DFT results

| formula | symmetry | case | theory | remark | volume [Å³/atom] | experiment |
|---|---|---|---|---|---|---|
| RuPdAs | F-43m | - | HSE06 | - | 15.5 | - |
| Fe4Al3 | I4/mmm | +1.5% uniaxial strain along [001] | r2SCAN | - | 12.8 | - |
| RuPt | Pm-3m | - | WC | - | 14.6 | - |
| B2 RuZr | Pm-3m | - | LDA | - | 16.4 | volume = 17.16 Å³/atom (diffraction) |
| wolframite InTaO4 | P2/c | +1% biaxial strain in the (001) plane | PET-OMat-S (machine-learned potential) | - | 12.7 | unstrained InTaO4 (P2/c): volume = 11.98 Å³/atom (diffraction) |
| BaZn2AlGe | Imm2 | - | LDA | - | 20.3 | - |
| TiAu3 | R-3m | - | r2SCAN+D3(BJ) | - | 17.2 | - |
| CdI2Cl | C2 | - | HSE06 | - | 46.4 | - |
| antifluorite K2O | Fm-3m | - | LDA | - | 19.7 | volume = 22.22 Å³/atom (diffraction) |
| Ga2O | P63mc | - | r2SCAN | - | 16.5 | - |
| ordered Mo0.5W0.5Ge2 | Cmmm | under 6 GPa pressure | HSE06 | - | 14.5 | - |
| TaWN | P4/nmm | - | optPBE-vdW | - | 12.7 | - |
| ZrAgZn | P-6m2 | - | SevenNet-0 (machine-learned potential) | - | 18.6 | - |
| VPt3Zn2 | P4/mmm | - | PET-OMat-S (machine-learned potential) | - | 14.5 | - |
| AuLi | P213 | - | HSE06 | - | 15.5 | - |
| Ca2HfZrSb4 | P2/m | - | HISS | - | 28.1 | - |
| Mg2CdZn2O5 | R-3m | under uniaxial strain of +1.5% in the [1-100] direction | PET-MAD-S 1.6 (machine-learned potential) | - | 10.3 | - |
| Zn2GeSiSb3As | P1 | - | HSE06 | - | 26.5 | - |
| AlVW | P3m1 | - | MACE-MPA-0 (machine-learned potential) | - | 14.7 | - |
| Hf2Zr2CN3 | Pmm2 | - | r2SCAN | - | 12.1 | - |
| GaBAs2 | P-4m2 | under 3 GPa pressure | r2SCAN | - | 17.5 | - |
| orthorhombic CuGeO3 | - | under uniaxial strain of -0.5% in the [010] direction | HSE06+D3(BJ) | not the ground state | 11.7 | unstrained CuGeO3 (Pmma): volume = 11.95 Å³/atom (diffraction) |
| TaO | P4/nmm | - | r2SCAN | - | 11.4 | TaO (Fm-3m): volume = 10.81 Å³/atom (diffraction) |
| SbBr3 | P-1 | under 1 GPa pressure | HSE06+D3(BJ) | - | 31.6 | SbBr3 (P212121) at ambient pressure: volume = 34.39 Å³/atom (diffraction) |